Calculated properties

Calculations on a (110) slab of Ca3SnH2 (Cmcm, no. 63) (t_film = 20.7 Å) with DFT (PBEsol) yield an electron affinity (EA) of 2.74 eV. With DFT (PBEsol), we obtain for Cd4SeS3 (P-43m) an elastic-constant Debye temperature TD of 209.5 K. With PBE+D3(BJ), we obtain for Nb2W2S5TeSe2 (Pm, no. 6) a volume per atom of 19.6 A^3/atom. Calculations on a (110) slab of Na3Li3Cl4I2 (P2/m, no. 10) (t_film = 6.9 Å) with DFT (PBEsol) yield an E_surf of 0.18 J m-2. Calculations on a (100) slab of MnP-type vanadium(II) sulfide (t_film = 11.7 Å) with DFT (PBEsol) yield a workfunction of 4.87 eV. Calculations on a free-standing 2D crystal of Sb2Ge3O9 (P6_3/m, no. 176) (layer count 2) with PBEsol+D3(BJ) yield an ionization potential of 5.65 eV. Calculations on a neutral vacancy on the silicon sublattice (VSi) in SiGe (C2/m, no. 12) (-1% equibiaxial strain in (11-20) ∥ cubic {110}, supercell size: 36 atoms, μ at the Si-rich limit) with DFT (PBEsol) (remark: doubtful) yield a formation energy E_f of 2.40 eV. Calculations on Sn substituting for Zr (site 1 of 4) in Zr8N5 (P-4m2) (12.5% Sn) with DFT-LDA yield a D(E) averaged from about 0.4 eV below to about 0.4 eV above EF of 0.474 states/eV per atom. With DFT (PBE), we obtain for a (11-20) slab of TiSi3C4 (P3m1, no. 156) (t_film = 6.3 Å) (remark: doubtful: it includes the strain energy of another functional's geometry) an E_surf of 2.32 J m-2. With DFT (PBE), we obtain for a sheet of Hf2Sn2Se3STe4 a workfunction of 5.49 eV. With DFT (PBE), we obtain for a (111) slab of fluorite calcium difluoride (t_film = 12.7 Å) a computed minimum vertical band gap of 6.845 eV. In experiments on bulk CaF2 (Fm-3m), the smallest direct gap is 12.1 eV (far-UV reflectance). With SevenNet-0 (machine-learned potential), we obtain for rock-salt CaSe (Fm-3m) a longitudinal wave velocity of the polycrystalline aggregate of 4.558 km s⁻¹, a polycrystalline transverse sound velocity of 2.557 km s⁻¹ and an elastic-constant Debye temperature TD of 284.1 K. Calculations on Si2GeSn (R3m, no. 160) with HSE06 hybrid DFT yield a computed bandgap energy of 0.57 eV. Calculations on the (11-20) surface of GaAlPSb (P3m1) (8.2 Å film) with DFT (PBEsol) yield an electron affinity (EA) of 3.90 eV. Calculations on bismuth at the zirconium position (BiZr) in ZrO2 (zirconium oxide) (Ccce, no. 68) (doped at 1 in 8, biaxially strained by +2% in the (110) plane) with PET-OMat-S (machine-learned potential) (remark: doubtful) yield an energy of substitution of 7.91 eV. With r2SCAN meta-GGA, we obtain for the (100) surface of CoNiAl2 (P21) (13.7 Å film) a D(E) averaged from about 0.2 eV below to about 0.2 eV above EF of 0.600 states/eV per atom. With PBE+D3, we obtain for a sheet of Bi2SSe2 (R-3m) (1 layer) an electron affinity (EA) of 5.22 eV. With r2SCAN+D3(BJ)-ATM, we obtain for cadmium at the gold position (CdAu) in LuAu3Al7 (R-3c, no. 167) (substituted fraction x = 1/12) (remark: doubtful: it includes the strain energy of another functional's geometry) an energy of substitution of 2.07 eV. Calculations on a (110) slab of CaHfIrZn (F-43m, no. 216) (t_film = 7.0 Å) with DFT (PBEsol) yield a mean nearest-neighbour distance of 2.728 Å, a geometric slab thickness excluding atomic radii of 6.816 Å and a shortest interatomic contact of 2.572 Å. With LAK, we obtain for Be4SeS3 (P-43m, no. 215) a heat of formation of -1.12 eV per atom. With HSEsol, we obtain for a free-standing 2D crystal of TlGaSeTe (R3m, no. 160) (number of layers: 1) (remark: doubtful) an electron affinity (EA) of 3.69 eV. With DFT (PBEsol), we obtain for iodine at the sulfur position (IS) (next to 3 Hf) in HfSnS2Se2 (P3m1, no. 156) (substituted fraction x = 1/8) (remark: doubtful: it includes the strain energy of another functional's geometry) an energy of substitution of 0.65 eV. Calculations on La2AgCuSe4 (Pma2, no. 28) with SevenNet-0 (machine-learned potential) yield a heat of formation of -1.31 eV per atom. Calculations on a neutral silver-on-cesium antisite defect (AgCs) in Cs2ScAgCl6 (Fm-3m, no. 225) (calculated in a cell of 30 atoms) with DFT (PBEsol) yield a mean outward displacement of first-shell atoms from the defect site of -0.024 Å and a largest atomic shift in the host crystal of 0.845 Å. With DFT (PBE), we obtain for the (11-20) surface of Ga2Al2Sb3As (R3m) (4.3 Å film) an electron affinity (EA) of 3.71 eV. With optB86b-vdW, we obtain for ScAlN2 (Cm, no. 8) a hole eff. mass (directional harmonic avg.) of 0.483 mₑ. With HSEsol, we obtain for the (11-20) surface of wurtzite InN (P63mc) (3.6 Å film) a computed minimum vertical band gap of 2.125 eV. Experiment gives bulk InN (P63mc) a band gap of 0.7 eV (300 K, direct). With DFT (PBE), we obtain for a (001) film of InGaBi2 (about 15 Å thick, with As for the outermost Bi) a D(E) averaged from about 0.2 eV below to about 0.2 eV above EF of 0.389 states/eV per atom. Calculations on a (100) slab of KH2N (P4_2/ncm, no. 138) (t_film = 12.4 Å) with PBEsol+D3 (remark: doubtful: it includes the strain energy of another functional's geometry) yield an E_surf of 0.34 J m-2. Calculations on nitrogen at the carbon position (NC) (site 2 of 8) in GeSi7C8 (R3m, no. 160) (doped with 4.17% nitrogen) with DFT (PBE) yield a computed ε(lowest unoccupied) − ε(highest occupied) of 0.000 eV. Calculations on a (100) slab of Co3NiSi4 (P2_1, no. 4) (t_film = 8.9 Å) with DFT (PBEsol) (remark: doubtful: it includes the strain energy of another functional's geometry) yield an E_surf of 2.67 J m-2. With DFT-LDA, we obtain for a neutral vacancy on the magnesium sublattice (VMg) in MgPb2S2Se (C2/m, no. 12) (calculated in a cell of 30 atoms) a computed width of the largest electronic gap close to EF of 0.625 eV and a computed ε(lowest unoccupied) − ε(highest occupied) of 0.000 eV.